With hybrid DFT (HSE06), we obtain for ordered Na0.5Li0.5Ta0.5Nb0.5O3 (R3) a theoretical band gap of 4.6 eV. Calculations on Sc2Bi2As3I3 (C2/m) with PBE+D3(BJ) yield a lattice constant a of 19.33 Å, a lattice constant b of 3.986 Å, a lattice constant c of 7.563 Å, a density of 6.372 g/cm³, a mean distance to the nearest neighbour of 2.797 Å and a β of the conventional cell of 95.27 °. With WC, we obtain for the (110) surface of TaNb3 (Fm-3m) (11.6 Å film) (remark: doubtful: it includes the strain energy of another functional's geometry) a surface energy of 2.4 J/m². With PET-OMAD-S (machine-learned potential), we obtain for Be_Al (site 1 of 7) in Al7P2As5 (R3m) (1 in 21) a substitution energy of 1.2 eV. With PBE0@PBE, we obtain for GeSi7 (Pm) a theoretical widest gap near the Fermi level of 1.449 eV and a theoretical gap between filled and empty levels of 1.449 eV. Calculations on TiNbCN (P-6m2) with DFT (r2SCAN) yield a density of states within about 0.4 eV of the Fermi level of 0.468 states/eV per atom. Calculations on Pt_Cu in Be4CuZn (F-43m) (25% Pt) with DFT (PBEsol) yield a density of states within about 0.4 eV of the Fermi level of 0.134 states/eV per atom. With MACE-MPA-0 (machine-learned potential), we obtain for chalcopyrite ZnGeP2 a bulk modulus of 75 GPa. Measurements on it find a bulk modulus of 79 GPa (energy-dispersive x-ray diffraction in a diamond anvil cell). Calculations on S substituting for Sb (site 1 of 2) in Ga3AsSb2 (P3m1) (under +3% of biaxial strain in the (0001) plane ({111} on the underlying cubic axes), 1 in 8) with DFT (PBE) (remark: doubtful) yield a density of states within about 0.4 eV of the Fermi level of 0.119 states/eV per atom. With DFT (PBEsol), we obtain for the (010) surface of Zr4CN3 (C2/m) (8.0 Å film) a surface energy of 2.9 J/m². With DFT (PBEsol), we obtain for A-type Y2O3(0001) surface (17.7 Å film) an electron affinity of 2.1 eV. Experimentally, Y2O3 (Ia-3) has an electron affinity of 1.84 eV. Calculations on Mo3MnAl2 (P4mm) with DFT (PBEsol) yield a lowest optical phonon at the zone centre (negative if imaginary) of 113.0 cm⁻¹.